Simulation summary

| crystal | symmetry | case | theory | average volume per atom [Å³/atom] | expt. |
|---|---|---|---|---|---|
| ordered Mg0.5Zn0.5O | R-3m, #166 | -1.5% [11-20] uniaxial strain | PBEsol+D3 | 9.3 | - |
| Ge2O3H2 | R-3 | - | r2SCAN+D3(BJ) | 12.9 | - |
| HgZnSeTe | R3m | - | MACE-MPA-0 (machine-learned potential) | 30.2 | - |
| ReSTe | R3m, #160 | - | optB88-vdW | 21.7 | ReSTe (F-43m): volume = 21.19 Å³/atom (diffraction) |